Calculated properties

r2SCAN meta-GGA predicts that W3MoCr4 (P4/mmm) has a W 5d orbital occupancy per atom of 4.9, a normalized first moment of the occupied W 5d projected density of states about EF of -3.11 eV, a Mo 4d orbital occupancy per atom of 5.2, a normalized first moment of the occupied Mo 4d projected density of states about EF of -2.97 eV, a Cr 3d orbital occupancy per atom of 5.2 and a normalized first moment of the occupied Cr 3d projected density of states about EF of -2.31 eV.

r2SCAN meta-GGA gives Rh5NiTa2 (Pbam) a nearest-neighbour Ta–Rh distance of 2.65 Å and a nearest-neighbour Ni–Rh distance of 2.66 Å.

r2SCAN+U predicts that FeCO3 (C2/c) has an atomic volume of 9.8 Å³ per atom. As measured, FeCO3 (R-3c) has a volume of 9.75 Å³/atom (diffraction).

r2SCAN meta-GGA gives HfNbN (P4/nmm) a N(EF) with SOC of 0.48 per eV per atom and a cohesive energy Ec including the spin-orbit interaction of 6.95 eV/atom.

r2SCAN meta-GGA gives GaAu2Y3 (P4/mmm) a reflectance (λ = 450 nm) of 46 %, a reflectance (λ = 550 nm) of 53 %, a reflectance (λ = 633 nm) of 56 % and a reflectance (λ = 650 nm) of 56 %.

r2SCAN meta-GGA predicts that BaRhZn2Ge (P4/mmm) has an intraband plasma frequency of 3.38 eV, an rms electron group velocity at EF of 4.08 ×10⁵ m/s, a λ × ρ0 of 19.3 ×10⁻¹⁶ Ω m², a ħω_p,min of 3.06 eV, a ħω_p (max) of 3.95 eV and an electrical resistivity times electron mean free path (ρ·λ) for transport along the best axis of 15.1 ×10⁻¹⁶ Ω m².

r2SCAN meta-GGA gives NiMnSb2 (P-3m1) a formation enthalpy of -0.21 eV/atom.

r2SCAN meta-GGA predicts that HfY2As3 (I4/mmm) has an yttrium electric field gradient (Vzz) of 2.18 ×10²¹ V/m², an Y quadrupolar asymmetry parameter ηQ of 0.00, a hafnium electric field gradient (Vzz) of -16.1 ×10²¹ V/m², a Hf quadrupolar asymmetry parameter ηQ of 0.00, a magnitude of CQ(Hf) of 1312 MHz and a max. NQR freq. (Hf) of 281 MHz.

r2SCAN+U predicts that Fe4ZnF12 (C2/m) has a largest sphere-integrated spin magnetic moment of 4.05 Bohr magnetons and an energy change from the most favourable altermagnetic order to the most favourable competing order of -13 meV per magnetic atom.

r2SCAN+rVV10 shifted to the HSE06 gap gives SrAl2Te4 (I422) a theoretical offset of the absorption onset above the band gap of 0.95 eV, an energy at which direct absorption first reaches 10 per micrometre of 3.33 eV, a direct contribution to the absorption coefficient at 589 nm of 0.00 per μm and a theoretical maximum power conversion efficiency of a 0.5 μm thick solar cell from direct absorption of 3.2 %.

r2SCAN meta-GGA gives AgNiTiS3 (P21/m) a magnetic moment of 0.13 μB/atom.

r2SCAN+rVV10 gives PaMgI6 (C2/m) a theoretical electronic band gap of 1.06 eV.

r2SCAN meta-GGA predicts that Zn3Rh2Ca4 (C2/m) has a formation enthalpy of -0.41 eV/atom.

r2SCAN+U+rVV10 predicts that WRb2Br4F2 (C2/m) has a mean Bader basin volume V_Bader of Rb of 27.7 Å³, a mean Bader basin volume V_Bader of W of 13.3 Å³, a mean Bader basin volume V_Bader of Br of 35.6 Å³ and a mean Bader basin volume V_Bader of F of 17.1 Å³.

r2SCAN shifted to the HSE06 gap predicts that Ra2Sn (Fm-3m) has a n∞ of 3.45, an optical dielectric constant of 11.9, an index of refraction at 589 nm of 4.00, an energy at which direct absorption first reaches 1 per micrometre of 0.58 eV, a theoretical offset of the absorption onset above the band gap of 0.35 eV and an energy at which direct absorption first reaches 10 per micrometre of 1.50 eV.

r2SCAN+rVV10 predicts that AgK3Se2 (R-3c) has a formation enthalpy of -1.04 eV/atom.